Simulation summary

As measured, In0.25Ga0.75N (alloy, wurtzite, P63mc) has a band gap of 2.71 eV (film, spectroscopic ellipsometry). Within HSE06, InGa3N4 (No. 8) is found to have a calculated smallest valence-to-conduction band separation at the same k-point of 2.18 eV and a calculated SOC-corrected band gap of 2.18 eV.
Within HSE06, TlLaSiS4 (No. 4) is found to have a calculated smallest valence-to-conduction band separation at the same k-point of 3.45 eV, a calculated SOC-corrected band gap of 3.37 eV and a calculated direct gap E_g,dir with spin-orbit coupling included of 3.39 eV.
TlWF6 (No. 2) was studied in HSE06, where its calculated smallest valence-to-conduction band separation at the same k-point equals 2.04 eV.
BaAg2F6 (No. 15) was studied in HSE06, where its calculated smallest valence-to-conduction band separation at the same k-point equals 3.11 eV.
Within HSE06, 2H-CrS2 (No. 194) is found to have a calculated smallest valence-to-conduction band separation at the same k-point of 1.13 eV.
InGaAl2O6 (No. 15) was studied in HSE06, where its calculated smallest valence-to-conduction band separation at the same k-point equals 3.54 eV and its calculated SOC-corrected band gap equals 3.55 eV.
Within HSE06, RbCoNpN3 (No. 2) is found to have a calculated smallest valence-to-conduction band separation at the same k-point of 1.04 eV.
KLuMo2O8 (No. 60) was studied in HSE06, where its calculated smallest valence-to-conduction band separation at the same k-point equals 4.98 eV and its calculated SOC-corrected band gap equals 4.97 eV.